First-principles data

Cu2GeS3 [Imm2] by r²SCAN -> modulus of rigidity (G) 36 GPa, tensile modulus 94 GPa
NbMoTe4 [P-6m2] by r²SCAN+rVV10 -> E_f -0.40 eV per atom
Al2SiTe [I-42d] by r²SCAN -> r2SCAN electron-phonon coupling constant λ at a doping of 0.1 holes per atom 0.53, Allen–Dynes log-average phonon frequency (0.1 holes/atom, r2SCAN) 15.8 meV, anisotropic Tc at a doping of 0.1 holes per atom (r2SCAN) 2.1 K, superconducting Tc at 0.1 holes/atom (r2SCAN) 2.2 K
Sr2TmTaO6 [P2_1/c] by HSE06 -> average volume per atom 13.8 Å3/atom [expt.: volume 13.90 Å³/atom (diffraction)]
HfSBr [R3m], wavelength: 633, thickness: 10 by r²SCAN -> minimum plasma energy over polarizations 0.98 eV, principal plasma energy ratio ħω_p,mid/ħω_p,max 1, optical transmission window width above the lowest-energy plasmon 1.16 eV, reflectance R at λ = 633 nm 20 %, plasmonic figure of merit −ε′/ε″ at 633 nm 0.00, L* value 56
SrAl4O7 [C2/c] by r²SCAN -> κph,a (300 K, r2SCAN BTE) 7.16 W m⁻¹ K⁻¹, κ_lat,b (300 K, BTE, r2SCAN) 6.99 W m⁻¹ K⁻¹, c-axis lattice thermal conductivity at 300 K from the Boltzmann transport equation with r2SCAN 10.79 W m⁻¹ K⁻¹, mean free path above which phonons carry half of the heat at 300 K (Boltzmann transport, r²SCAN) 50.7 nm, average lattice thermal conductivity κL at 300 K without isotope scattering (Boltzmann transport equation, r2SCAN) 8.38 W m⁻¹ K⁻¹, 4ph scattering rate Γ_4ph normalised by the total rate for heat-carrying modes at 300 K (BTE with r2SCAN force constants) 5.5 %
γ-Li3PS4 by r²SCAN+rVV10 -> magnetic moment per atom 0.00 Bohr magnetons per atom
Cu3Ga3Te4Se2 [C2], (510) surface by r²SCAN+rVV10 -> surface energy 0.55 J/m^2
Fe4Al3 [I4/mmm] by r²SCAN -> modulus of rigidity (G) 74 GPa, tensile modulus 190 GPa
ZnAlPSe [Pca2_1], temperature: 300 by r²SCAN+rVV10 -> c-axis lattice thermal conductivity at 300 K from the Boltzmann transport equation with r2SCAN 16.30 W m⁻¹ K⁻¹
Pd2HfIn [Fm-3m] by r²SCAN -> D_calc 12.01 g/cm3, cohesion energy 4.99 eV per atom, DOS at EF 0.546 per eV per atom
KZnScTe3 [Cmcm] by r²SCAN -> average volume per atom 31.4 Å3/atom
CsYZnTe3 [Cmcm] by evGW0 from r²SCAN -> smallest direct gap from eigenvalue self-consistent GW0 2.95 eV
HfGe [Pnma] by Ziman's formula (on r²SCAN's electron-phonon coupling, with PBEsol's spin-orbit correction) -> (1/ρ)(dρ/dT) of the phonon-limited resistivity at 300 K in r2SCAN with any SOC correction 0.358 % per K
BaPdPtSb2 [I4/mmm] by r²SCAN, with independent particles -> 365 nm k value of the film 1.94, thin-film refractive index (n) at λ = 365 nm 2.14
Mo2Te3Se [P3m1] by r²SCAN -> computed EP at the smallest direct gap 0.10 eV
BiTe [P-3m1], (0001) surface by GGA-PBEsol -> surface energy 0.09 J/m^2
TmSc(BO3)2 [R-3] by HSE06 (remark: 4f levels left out) -> computed direct band gap 6.61 eV
Ti4GeSb2 [I4/mcm] by r²SCAN (remark: the magnetic order is undecided) -> max. atomic moment 0.40 Bohr magnetons, Js 0.00 T, magnitude of the spin polarization at the Fermi level 0.00 %, energy by which FM order is favored over the best competing order -4 meV per magnetic atom
LiZnF3 [R3c] by r²SCAN -> compression modulus 81 GPa
Na2MnSnS4 [P2/m] by HSE06 -> computed direct band gap 0.89 eV [expt.: NaSn0.5Mn0.5S2 (alloy, trigonal, R-3m): band gap 0.7 eV]
BaCu2SnSe4 [Ama2] by r²SCAN -> D_calc 5.43 g/cm3, energy relative to competing phases -1 meV atom⁻¹, cohesion energy 3.78 eV per atom [expt.: density 5.501 g/cm³ (orthorhombic, X-ray density)]
Eu2Os2B2C [C2/m] by r²SCAN -> average volume per atom 16.6 Å3/atom
Cu6Zn3As4S12 [P1] by HSE06 -> computed direct band gap 1.77 eV, computed band gap in the presence of spin-orbit coupling 1.75 eV